DFT results

At the r2SCAN+rVV10 level, Mo3WS8 (Imm2) shows a crystal density of 5.575 g/cc, a mean nearest-neighbour (NN) spacing of 2.404 Å, a lattice parameter a of 3.174 Å, a b-axis length of 24.85 Å, a lattice constant c of 5.499 Å and an average distance from the S site to its 3 nearest neighbors of 2.405 Å.
According to MACE-MPA-0 (machine-learned potential), HfRuTiN<sub>3</sub> (P3m1, trigonal) (remark: without LO-TO splitting) has a highest optical phonon frequency at Γ of 397 1/cm.
At the DFT (PBE) level, InGaO<sub>3</sub> (Cm, monoclinic) (biaxial ε<sub>∥</sub> = -1.5%, (100) plane) shows an energy relative to the unstrained structure of 3.059 meV/atom and a half-trace of the in-plane stress tensor (compression negative) of -2.542 GPa.
At the DFT (r2SCAN) level, Sn<sub>2</sub>GeSe<sub>3</sub> (P-3m1, trigonal) (+3% shear, axes [11-20] and [0001]) shows an energy relative to the unstrained structure of 3.782 meV/atom and a tangential stress of 1.589 GPa.
At the SevenNet-0 (machine-learned potential) level, Cd<sub>2</sub>SbBr (P3m1, trigonal) shows a compression modulus of 29 GPa.
At the HSE06@PBE level, corundum-type Mg<sub>4</sub>Ta<sub>2</sub>O<sub>9</sub> ((11-20) biaxial strain, ε<sub>∥</sub> = +3%, ε<sub>⊥</sub> = 0) shows a theoretical energy gap of 6.13 eV.
At the DFT (LDA) level, NbSiC<sub>2</sub> (P3m1, trigonal) (P3m1 ordering, 38% unlike pairs) shows a theoretical energy gap of 0.00 eV.
At the DFT (LDA) level, CdZnO<sub>2</sub> (R3m, rhombohedral) (biaxial ε<sub>∥</sub> = +3%, (10-10) plane) shows a V/N of 13.7 Å³/atom.
According to hybrid DFT (HSE06), PbVS3 (P63/mmc) has a net magnetic moment μ of 0.20 μB/atom.
According to hybrid DFT (HSE06), scandium niobate (Cmmm, orthorhombic) (+1.5% uniaxial deformation along [100]) has a theoretical energy gap of 3.41 eV. In the lab, unstrained ScNbO4 (monoclinic wolframite-type, P2/c) shows a band gap of 4.8 eV (powder, UV-vis diffuse reflectance).
At the DFT (PBEsol) level, MgZnSn<sub>2</sub>O<sub>6</sub> (R3, rhombohedral) (remark: doubtful) shows a hole effective mass (harmonic mean over directions) of 2.020 m_e.
According to PET-MAD-S 1.6+D3(BJ) (machine-learned potential), CaMgZn<sub>4</sub>As<sub>4</sub> (P2/m, monoclinic) (+0.75% shear, axes [100] and [010]) has an energy relative to the unstrained structure of 0.092 meV/atom and a tangential stress of 0.177 GPa.